Calculated properties

KAu3Te2 (C2/m) / DFT (r2SCAN) / cell volume per atom: 27.2 Å3/atom
Y2P4O13 (C2221) / DFT (r2SCAN) / magnetic moment: 0.00 Bohr magnetons per atom
AgBiS<sub>2</sub> (silver bismuth disulfide) (C2/m) / hybrid DFT (HSE06) / calculated band-gap energy: 1.36 eV; vs experimental value: AgBiS2 (phase not stated): optical gap 0.9 eV (reflectivity)
HfS<sub>3</sub> (hafnium trisulfide) (P2<sub>1</sub>/m) / an optimally tuned hybrid (PBE-based) / tuned SR EXX fraction: 25.9 % / second central moment of the Wannier function used in the tuning procedure: 2.32 Å²
LiPt<sub>2</sub>Ga (Fm-3m) / DFT (PBE) / spin polarization P of the electric current (P < 0 for minority spin): 0.0 %
KNaB<sub>2</sub>O<sub>4</sub> (R-3) / DFT (r2SCAN) (remark: without LO-TO splitting) / highest phonon wavenumber at q = 0 (without LO–TO splitting): 1560 cm^-1
ScCl<sub>3</sub> (scandium(III) chloride) (P6<sub>3</sub>/mcm) / DFT (r2SCAN) / theoretical density: 2.15 g/cm3 / E<sub>compound</sub> − E<sub>competing</sub> phases: 74 meV/atom; vs experimental value: ScCl3 (R-3): density 2.4 g/cm³ (298 K)
CuAlSn<sub>2</sub>P<sub>4</sub> (I-4) / DFT (r2SCAN) / ε<sub>∞</sub> (r2SCAN): 11.81
VTcO<sub>6</sub> (P1) / DFT (r2SCAN) / optical dielectric constant: 5.98 / minimum optical vibrational frequency: 92 cm^-1 / highest phonon frequency at Γ with the non-analytical term correction: 1006 cm^-1 / greatest of the three principal refractive indices: 2.81 / max. principal BEC of V: 8.61 e
Ba<sub>2</sub>Pd<sub>4</sub>Sb<sub>2</sub>Se (P-3m1) / DFT (r2SCAN) / ΔE<sub>f</sub>: -1.04 eV atom⁻¹
BaTlGa (P63mc) / DFT (r2SCAN) / theoretical density: 7.33 g/cm3 / crystal binding energy relative to isolated atoms: 2.79 eV atom⁻¹ / electronic density of states at the Fermi level N(E<sub>F</sub>): 0.083 per eV per atom
Ca<sub>2</sub>IrSiCl (R3m) / r²SCAN+rVV10 / theoretical density: 4.93 g/cm3 / E<sub>compound</sub> − E<sub>competing</sub> phases: 1 meV/atom / crystal binding energy relative to isolated atoms: 5.03 eV atom⁻¹
HfTiO4 (P2/c) / DFT (r2SCAN) / modulus of elasticity in shear: 86.1 GPa / E-modulus: 226 GPa
RaGaH3 (R3m) / DFT (r2SCAN) / cell volume per atom: 16.6 Å3/atom
BaTl<sub>2</sub> (P6<sub>3</sub>/mmc) / r²SCAN+rVV10 / hyperbolic window width ΔE: 0.00 eV / chroma C*: 8 / perceptual lightness L*: 84 / a* value: 1 / b*: 7 / lowest principal plasma energy: 1.33 eV
Y<sub>2</sub>Zn<sub>3</sub>P<sub>4</sub> (P6<sub>3</sub>/mmc), temperature: 300 / Boltzmann equation in PET-MAD, on a structure that the potential relaxed and DFT didn't / MLIP-BTE ⟨κ<sub>lat</sub>⟩ at 300 K: 6.57 W/(m K) / lattice thermal conductivity along the most conductive direction at 300 K from the Boltzmann transport equation with a machine-learned potential: 8.43 W/(m K) / lattice thermal conductivity along the least conductive direction at 300 K (BTE, machine-learned potential): 2.84 W/(m K) / ratio of maximum to minimum directional lattice thermal conductivity at 300 K from the Boltzmann transport equation with a machine learning interatomic potential: 2.97 / Tr(κ<sub>L</sub>)/3 of the isotope-pure crystal at 300 K from the phonon Boltzmann equation with an ML interatomic potential: 6.82 W/(m K) / average phonon linewidth-to-frequency ratio at 300 K from the Boltzmann transport equation with a machine-learned interatomic potential: 1.5 %
rock-salt SnSb (Fm-3m) / DFT (r2SCAN) / magnetic moment: 0.00 Bohr magnetons per atom
NaCu3TiSe4 (P-43m), temperature: 300 / Boltzmann equation in PET-MAD, on a structure that the potential relaxed and DFT didn't / off-diagonal share of the lattice thermal conductivity at 300 K in an MLIP-based BTE calculation: 9 % / four-phonon scattering fraction for heat-carrying phonons at 300 K (BTE, MLIP): 15 % / phonon mean free path at 50% cumulative lattice thermal conductivity at 300 K (BTE, machine-learning potential): 14.5 nm / a-axis lattice thermal conductivity at 300 K (BTE, machine-learned potential): 1.74 W/(m K) / BTE-calculated LTC along the b axis at 300 K using a machine-learning force field (MLFF): 1.74 W/(m K) / c-axis lattice thermal conductivity at 300 K from the Boltzmann transport equation with a machine-learned potential: 1.74 W/(m K)
monoclinic B2 Ba1 Mg1 O5 (C2) / hybrid DFT (HSE06) / calculated minimum direct band gap: 6.64 eV
MgPt(BO<sub>3</sub>)<sub>2</sub> (R-3), temperature: 300, grain: 20 / Boltzmann equation in r²SCAN / directionally averaged lattice thermal conductivity κ<sub>L</sub> at 300 K from the r2SCAN phonon BTE: 26.91 W/(m K) / r2SCAN lattice thermal conductivity at 300 K for a grain size of 20 nm: 6.6 W/(m K)
Ti<sub>2</sub>PNCl<sub>2</sub> (P-3m1) / optB86b-vdW / theoretical density: 3.62 g/cm3 / E<sub>compound</sub> − E<sub>competing</sub> phases: 58 meV/atom / electronic density of states at the Fermi level N(E<sub>F</sub>): 0.25 per eV per atom
ScNiZnAl (F-43m) / DFT (r2SCAN) / cell volume per atom: 14.6 Å3/atom
rutile ruthenium oxide / anisotropic Eliashberg theory in PBEsol / anisotropic Eliashberg T<sub>c</sub>: 24.3 K
NaI (P63/mmc) / DFT (r2SCAN) / cell volume per atom: 41.1 Å3/atom; vs experimental value: NaI (Fm-3m): volume 33.90 Å³/atom (diffraction)